GeSe [No. 139] / HSE06 (remark: doubtful) / calculated minimum direct band gap 1.254 eV; vs lab value: GeSe (Pnma): smallest direct gap 1.15 eV (single crystal, room-temperature absorption)
Bi2O3 [No. 114] / r2SCAN (remark: doubtful) / direction-averaged hole mass mh (harmonic mean) 2.367 m_0
CoPt2Ge4 [C2/m] / MACE-MPA-0 (machine-learned potential) / GH 51.42 GPa / Hill-averaged Young's modulus 135.6 GPa / Poisson's ratio νH in the Hill approximation 0.319 / vL (polycrystal) 4.279 km/s / polycrystalline transverse sound velocity 2.206 km/s / θD^el 288.3 K
C3H6N8O6 [No. 2], pressure: 2 GPa / HSE06+D3(BJ) / min. optical phonon freq. at Γ (imag. as negative) 43.43 cm⁻¹